With DFT-PBEsol, we obtain for ordered Sc0.5Al0.5BN2 (P1, No. 1) (P1 order with 56% unlike pairs) (remark: doubtful: the cells may differ in a second way, such as a distortion that only some of them made, so their differences needn't come from the stated change) a ΔH_f of -1.33 eV/atom.
Calculations on alpha-BiB3O6 (C2, No. 5) (+2.25% biaxial strain in the (100) plane) with DFT-PBE (remark: without LO-TO splitting) yield a highest phonon wavenumber at q = 0 (without LO–TO splitting) of 1437 cm⁻¹. In experiments on unstrained BiB3O6 (C2), the highest zone-centre phonon is 1484 cm⁻¹ (single crystal, 300 K, polarized infrared reflectivity).